| compound | space group | case | method | remark | theoretical band gap [eV] | measured |
|---|---|---|---|---|---|---|
| β-lithium phosphate | - | (100) in-plane biaxial strain of +0.75% | TPSS | - | 6.1 | unstrained Li3PO4 (Pnma): optical gap 8.37 eV (single crystal, 78 K, optical absorption edge at K = 100 cm-1) |
| wurtzite boron nitride | - | (0001) in-plane biaxial strain of +1.2% | HSE06 | - | 6.7 | unstrained BN (phase not stated): band gap 6.4 eV (300 K, indirect) |
| PdAg5Sn2 | Pmm2 | - | RPBE | - | 0.0 | - |
| chalcopyrite ZnGeAs2 | I-42d | -3% uniaxial strain along [001] | r2SCAN | - | 0.6 | unstrained ZnGeAs2 (chalcopyrite, I-42d): band gap 1.15 eV (300 K) |
| cadmium metavanadate | C2/m | fixed ZnV2O6 cell | PBE | - | 2.4 | - |
| Li2PdO2 | Immm | - | B3LYP+D3(BJ) | - | 3.4 | - |
| alpha-cristobalite SiO2 | P41212 | +2% uniaxial strain along [001], other dimensions held | HSE06@PBE | - | 7.4 | unstrained SiO2 (phase not stated): band gap 9.0 eV (300 K) |
| CuCaAlAs2 | Pmmm | - | PBE+D4 | - | 0.0 | - |
| SnSi2O6 | C2 | - | r2SCAN0 | - | 6.4 | - |
| NbNi9Zn2 | P4/mmm | - | WC | - | 0.0 | - |
| HfTi3O8 | Immm | - | r2SCAN | - | 2.4 | - |
| Cs2O | R-3m | +3% shear strain between [0001] and [1-100] | PBE+D3 | doubtful: it relaxed to a cell whose proportions differ from the given one's by over 8% | 1.1 | unstrained Cs2O (R-3m): band gap 2.0 eV |
| Pd2GeSi | P21/m | - | r2SCAN | - | 0.0 | - |
| La2YAl3O9 | P-3m1 | +0.8% uniaxial strain along [11-20] | PBE0@PBE | - | 5.6 | - |
| AgNi | P3m1 | - | vdW-DF-cx | - | 0.0 | - |
| titanium orthosilicate | Cmmm | (010) in-plane biaxial strain of +0.8% | GW (G0W0@PBE) | - | 2.8 | - |